First-principles data

compound	space group	case	method	mean atomic volume [A^3/atom]	measured
LiMn2S4	#227	-1.5% uniaxial strain along [110]	PBE	17.0	-
bromellite (beryllium oxide)	-	+0.8% biaxial strain in the (10-10) plane	PBEsol	7.0	unstrained BeO (P63mc): volume 6.90 Å³/atom (diffraction)
B3 zinc oxide	-	-	PET-OMat-S (machine-learned potential)	12.4	ZnO (P63mc): volume 11.90 Å³/atom (293 K, diffraction)
Sb	Pm-3m	-	PBE+D3(BJ)	29.3	volume 31.55 Å³/atom (diffraction)
MgCdSSe	#156	-1.2% biaxial strain in the (10-10) plane	PBE	26.0	-
Sn2Ge5Si	#6	+1.5% uniaxial strain along [100]	PBEsol	25.4	-
PbSi5C6	#156	-1.2% biaxial strain in the (0001) plane	LDA	10.9	-
SrAg4PbO4	#5	+1.5% biaxial strain in the (010) plane	PBE	19.2	-
Na4BrCl3	#221	+4.5% biaxial strain in the (001) plane	PBEsol	24.6	-
rock salt calcium selenide	-	-	revPBE	27.3	-
rubidium bromide	#221	+2% biaxial strain in the (001) plane	PET-OMat-S+D3(BJ) (machine-learned potential)	35.9	unstrained RbBr (Fm-3m): volume 40.65 Å³/atom (diffraction)
rutile tin dioxide	-	+2% biaxial strain in the (001) plane	MACE-MPA-0 (machine-learned potential)	12.9	unstrained SnO2 (P42/mnm): volume 11.92 Å³/atom (diffraction)